Simulation summary

Hf2Au (I4/mmm) (+0.8% biaxial strain in the (001) plane) was studied in DFT (PBEsol), where its V/N equals 19.9 A^3/atom. Experimentally, unstrained Hf2Au (I4/mmm) has a volume of 20.19 Å³/atom (diffraction).